DFT results

Mg3HgTeSe3 in #160; SCAN; theoretical VBM–CBM gap 1.4 eV
FePtNi3 in #63; PET-OMat-S (machine-learned potential); softest optical mode frequency at q = 0 (negative if unstable) 87.64 cm-1
CsRbPdSi2 in #156; SevenNet-0 (machine-learned potential); V/N 43 A^3/atom
YIrGe2 in #63, at 9 GPa; HSEsol (remark: doubtful: the cell may not be fully relaxed); V/N 18 A^3/atom
TlInSn2Bi2 in #8; DFT-HSE06 (remark: doubtful: it includes the strain energy of another functional's geometry); formation enthalpy 0.1 eV/atom
CuRhNi2Al2 in #38; DFT-HSE06; density of states within about 0.2 eV of the Fermi energy 0.328 states/eV per atom
CrAu6In in #123, spins ferromagnetic; DFT-r2SCAN; V/N 18 A^3/atom
InCu2Sn4 in #166; PET-OMat-S (machine-learned potential); formation enthalpy 0.0 eV/atom
BaRu2GeP in #107; r2SCAN-L; V/N 21 A^3/atom
Nb2Co2GaBi in #122; MACE-MPA-0 (machine-learned potential); softest optical mode frequency at q = 0 (negative if unstable) 88.56 cm-1
α′-digallium trisulfide in #9, +1.12% shear strain between [001] and [010]; DFT-HSE06; average nearest-neighbor distance 2.245 angstrom; shortest bond length from S to its first coordination sphere 2.199 angstrom; longest S bond length in the first coordination shell 2.337 angstrom
Sr2Nb2O7 in Cmc21, -1.5% biaxial strain in the (001) plane; DFT-r2SCAN; lattice parameter a 3.905 angstrom; unit-cell parameter b 26.50 angstrom; c lattice constant 5.823 angstrom; ρ 5.214 g/cc; average nearest-neighbor distance 2.003 angstrom; shortest bond length from O to its first coordination sphere 1.812 angstrom; vs experimental value: Sr2Nb2O7 (Cmc21): a = 3.933, b = 26.726, c = 5.683 Å (diffraction, on the paper's own axes); unstrained Sr2Nb2O7 (Cmc21): density = 5.206 g/cm³ (from XRD lattice parameters)
PbGe3Se2Te2 in Fmm2; DFT-r2SCAN; m_e* 0.23 m0
Cd4Sn2SeTe5 in #156, on the lattice of Pb4Sn2SeTe5; DFT-PBEsol; average nearest-neighbor distance 2.956 angstrom; ⟨d⟩ from the Cd site to its 6 NNs 3.161 angstrom
FePtNi14 in #38, -0.75% biaxial strain in the (100) plane; DFT-r2SCAN; density of states within about 0.4 eV of the Fermi energy 1.036 states/eV per atom; electron spin polarization in an energy window around E_F -73.19 %; maximum atom-resolved spin moment 3.188 μ_B; elastic strain energy 1.878 meV/atom; mean in-plane stress σ_∥ (positive = tensile) -3.541 GPa
VPt2S6 in P-3m1, at 8 GPa; r2SCAN+rVV10; magnetic moment per atom 0.1 μ_B/atom
NbFe2Si in #225; SevenNet-0 (machine-learned potential); formation enthalpy -0.5 eV/atom
Fe4NiGa2 in #166, +1.5% biaxial strain in the (0001) plane, other dimensions held; DFT-r2SCAN; density of states within about 0.2 eV of the Fermi energy 0.502 states/eV per atom; electron spin polarization in an energy window around E_F -27.14 %; maximum atom-resolved spin moment 2.667 μ_B; elastic strain energy 6.336 meV/atom; mean in-plane stress σ_∥ (positive = tensile) 5.572 GPa
La4Pd3Rh in P-1, P1 order with 50% unlike pairs; r2SCAN+SOC (remark: doubtful: it includes the strain energy of another functional's geometry); formation enthalpy -0.8 eV/atom
HfTaCoSi2 in #119; DFT (LDA) (remark: doubtful); V/N 15 A^3/atom
Ca2LuAu7P3 in I-4m2; DFT-r2SCAN (remark: without LO-TO splitting); maximum zone-center phonon frequency (no LO-TO splitting) 331 cm-1
θ-Al2Cu in I4/mcm, -1.5% uniaxial strain along [100]; DFT-HSE06; theoretical VBM–CBM gap 0.0 eV; vs experimental value: unstrained Al2Cu (Al2Cu type, I4/mcm): band gap = 0 eV (a metal, no gap)
TaPd6Zn in #123; MS-B86bl (remark: doubtful: it includes the strain energy of another functional's geometry); formation enthalpy -0.5 eV/atom
ordered Mg0.8Hg0.2Te in #166, at 4 GPa; DFT-r2SCAN; ΔV/V -6.598 %
Mn4FeIr3 in #139; SevenNet-0 (machine-learned potential); softest optical mode frequency at q = 0 (negative if unstable) -31.06 cm-1
ZrIr3B in #221; DFT-PBEsol; ρ 15.92 g/cc; average nearest-neighbor distance 2.240 angstrom; lattice parameter a 4.136 angstrom; ⟨d⟩ from the Zr site to its 12 NNs 2.925 angstrom
CrCoPt2 in #123, +4.5% biaxial strain in the (001) plane, other dimensions held; DFT-PBEsol (remark: doubtful); magnetic moment per atom 0.3 μ_B/atom
C10H14O4Pt in P-1, -0.5% biaxial strain in the (001) plane; DFT-HSE06; theoretical lowest direct bandgap 3.614 eV
hexagonal close-packed argon; LDA (VWN) (remark: doubtful: it includes the strain energy of another functional's geometry); total energy with respect to the face-centered cubic phase -0.48 meV/atom
S2As2O9 in P21/c, at 1 GPa; LMBJ; theoretical lowest direct bandgap 5.981 eV
Ba2ZnO2Cl2 in #12; PBEsol+D3(BJ); theoretical lowest direct bandgap 4.088 eV
Cd4SSe2Te in #123; DFT-r2SCAN; density of states within about 0.2 eV of the Fermi energy 0.096 states/eV per atom; Voigt–Reuss–Hill shear modulus 31.18 GPa; VRH Young's modulus 80.69 GPa; second-order elastic constant C11 105.3 GPa; second-order elastic constant C12 48.68 GPa; second-order elastic constant C13 42.73 GPa